Ag3GeF7 [R3m], fixed Ag3TiF7 cell; DFT-r2SCAN; 50th-percentile optical transition energy 9.633 eV
GaNi5P [P4/mmm]; HSE12s+SOC; mean density of states in a window of roughly ±0.2 eV centred on EF 0.101 states/eV per atom
CdK4As2 [R-3m]; DFT-HSE06; average electron effective mass 0.25 m0
NiCu2 [Cmcm]; r²SCAN-L; ΔEf 0.0 eV per atom
IrPd3 [Pm-3m]; DFT (LDA) (remark: without LO-TO splitting); highest optical phonon frequency at Γ 239 cm⁻¹
Ca3Sr3As4P2 [P-62m]; DFT (LDA) (remark: doubtful: it includes the strain energy of another functional's geometry); ΔEf -1.1 eV per atom
SiC [Pnnm]; GFN1-xTB (tight binding); V/N 12 Å³ per atom; vs experiment: SiC (27-layer polytype, R3m): volume 10.34 Å³/atom (diffraction)
AlInTeSe2 [Cm]; HSE06+D3(BJ); theoretical band gap Eg 1.0 eV
MgPb2GeS4 [Pmm2]; DFT-PBEsol; ΔEf -0.7 eV per atom
C4H5BrN2O [P-1]; rVV10; lowest ω_opt(Γ) (< 0 if imaginary) 35.36 cm⁻¹
Ta4WCrZr2C8 [P-1], (001) plane strained biaxially by +3%; MACE-MPA-0 (machine-learned potential); V/N 12 Å³ per atom
MgBeO2 [I-42d]; DFT-PBEsol; Hill-averaged shear modulus GH 68.75 GPa; E_Hill 180.2 GPa; c11 255.0 GPa; c12 119.9 GPa; c13 141.3 GPa